DFT results

MoNbSi8W2 (space group P2/m), Vac_Si⁰ center (next to 2 Mo, 5 Si and 3 W), 24-atom simulation cell / LDA / average displacement of first-nearest-neighbor atoms away from the defect site -0.026 Å / maximum host-atom displacement 0.141 Å
TiW4 (space group C2/m), (110)-oriented surface, 8.4 Å thin film / r²SCAN / work function φ 4.40 eV
periclase (magnesia), (001)-oriented surface, 17.0 Å thin film / SCAN (remark: doubtful: it includes the strain energy of another functional's geometry) / surface energy σ 1.19 J/m²; vs experimental value: surface energy = 1.2 J/m² ((001) face, extrapolated to 0 K)
Hf4S3Se5, sheet / LDA (remark: doubtful: the cell and its end members may not have kept one structure) / ΔE_mix vs. isostructural 2D HfS2 and 2D HfSe2 0.616 meV per atom
titania (space group Pnma), (001)-oriented surface, 9.0 Å thin film / rSCAN / CBM depth below vacuum 4.00 eV; vs experimental value: TiO2 (phase not stated): electron affinity = 3.9 eV
CuPd5P2As2 (space group Fmm2) / PET-OMAD-S (machine-learned potential) / mean atomic volume 17.4 Å³ per atom
zinc-blende GeSi, (110)-oriented surface, slab thickness 11.9 Å, H-passivated / PBE / E_surf with the bulk solid and H2 molecules as reference states 0.230 J/m²
CuI (space group P3m1) / PBE+D3(BJ) / mean atomic volume 25.8 Å³ per atom; vs experimental value: CuI (F-43m): volume = 27.74 Å³/atom (diffraction)